| formula | symmetry | experiment | theory | computed band gap [eV] |
|---|---|---|---|---|
| BiCuOTe | P4/nmm | band gap 0.4 eV (optical measurement) | HSE06 with spin-orbit coupling | 0.2 |
| Ba₇PbNb₁₆O₄₈ | Fmm2 | - | r2SCANh | 3.4 |
| NaLi₂Sb | Fm3̄m | - | HSE06 | 1.2 |
| AgCd₂GaS₄ | I4̄2m | AgCd2GaS4 (Pmn21): band gap 2.28 eV (single crystal, 297 K, optical absorption edge) | HSE06 | 2.1 |
| AgCuCdSiS4 | Pc | - | DD-r2SCANH with spin-orbit coupling | 2.5 |
| BaGa₂Se₂S₂ | Cccm | - | HSE06 | 3.2 |
| AgSn₃Te₄ | P2/c | - | HSE06 | 0.0 |
| BaHf₃N₄ | P6₃/mmc | - | r²SCAN | 0.0 |
| Mg₃₂C₁₅As | Im3̄m | - | r2SCANh | 0.0 |
| Nb3S4 | P63/m | band gap 0 eV (a metal, no gap) | HSE06 | 0.0 |
| Sr₆BiO₈ | Fm3̄m | - | r²SCAN | 0.0 |
| Sc4Te5 | I4/m | - | r2SCAN+rVV10 | 0.0 |
| BaCa₆O(PO₄)₄ | R3̄m | - | HSE06 | 6.1 |
| CuZn2GaS4 | I-42m | - | HSE06 | 2.7 |
| Ag₂InAlSeS₃ | P1 | - | HSE06 | 2.1 |
| Sc₄GaS₃ | I4/mmm | - | r²SCAN | 0.0 |